DFT results

According to DFT (PBE), the (10-10) surface of TiCrC2 in R-3m (4.3 Å film) (remark: doubtful) has a work function of 4.23 eV.

According to PBE+D3(BJ), the (100) facet of epsilon-Au3In (9.4 Å thick film) has a work function of 4.70 eV.

According to r2SCAN meta-GGA, the (010) surface of Nb2As3P in Cm (6.7 Å film) (remark: doubtful) has a work function of 4.61 eV.

At the DFT (PBE) level, the (110) facet of Ru2ZnSi in P4/mmm (4.1 Å thick film) shows a work function of 4.73 eV.

At the DFT-LDA level, a two-dimensional structure of TiSn2Se6 in C2/m (2-layer-thick film) shows a work function of 5.92 eV.

According to LAK, Sb substituting for Te in a sheet of MoSTe (25% Sb) (remark: doubtful) has a work function of 5.76 eV.

According to DFT-LDA, the (010) surface of TaNbW2O8 in Cmmm (3.5 Å film) has a work function of 5.20 eV.

At the DFT-LDA level, the (010) facet of FeNiB2 in Pmc2_1 (11.7 Å thick film) (remark: doubtful) shows a work function of 5.45 eV.

According to DFT-LDA, a (11-20) surface slab of HfZr (ca. 8 Å thick, outermost hafnium exchanged for gallium) has a work function of 3.78 eV.

As measured, Rh (Fm-3m) has a work function of 4.98 eV (thermionic emission). According to RPBE, the (10-11) surface of hcp Rh in P63/mmc (8.2 Å film) has a work function of 5.00 eV.

At the DFT-LDA level, a two-dimensional structure of GeBi2Te4 in R3m (2-layer-thick film) (remark: doubtful) shows a work function of 4.42 eV.

Measurements on WTe2 (Pmn21) find a work function of 4.9 eV ((001) face, laser ARPES). At the DFT-LDA level, a two-dimensional structure of WTe2 in Pmn2_1 (1L nanosheet) shows a work function of 3.90 eV.

At the DFT (PBE) level, the (110) facet of PtPd in I4_1/amd (9.8 Å thick film) shows a work function of 5.05 eV.

At the DFT (PBEsol) level, Al substituting for Ge (next to 2 S and 1 Se) in a sheet of Ge2SSe (with 25% aluminum) (remark: doubtful) shows a work function of 3.83 eV.

At the DFT (PBE) level, a two-dimensional structure of ZrTeSe shows a work function of 4.99 eV.

Measurements on TaSe2 (P63/mmc) find a work function of 5.5 eV (film, 4 layers, in-situ ultraviolet photoemission). According to PBE+D3(BJ), a two-dimensional structure of 4Hc-TaSe2 (1L nanosheet) has a work function of 5.35 eV.

According to DFT (PBE), the (111) facet of Al3Zn in Pm-3m (13.9 Å thick film) has a work function of 4.09 eV.

According to DFT (PBE), a two-dimensional structure of CdI2-type PtSe2 (4-layer-thick film) (remark: doubtful) has a work function of 4.54 eV.

At the DFT-LDA level, a neutral Se vacancy defect (next to 2 Sn and 1 Ti) in a sheet of ZrTiSnSe6 (27-atom host supercell) shows a work function of 5.51 eV.

According to DFT (PBE), the (010) facet of Pt2GeSi in Pmc2_1 (18.0 Å thick film) has a work function of 4.51 eV.

According to DFT (PBE), the (100) facet of TaMo in Cmmm (8.1 Å thick film) has a work function of 3.86 eV.

At the DFT (PBE) level, a (001) film of Fe4Ni (about 7 Å thick) shows a work function of 3.82 eV.

At the DFT (PBE) level, the (110) facet of PtNiCu2 in Pmm2 (4.2 Å thick film) shows a work function of 5.30 eV.

According to optB88-vdW, a (001) film of NiSi (about 11 Å thick, with Pt for the outermost Ni) has a work function of 4.93 eV.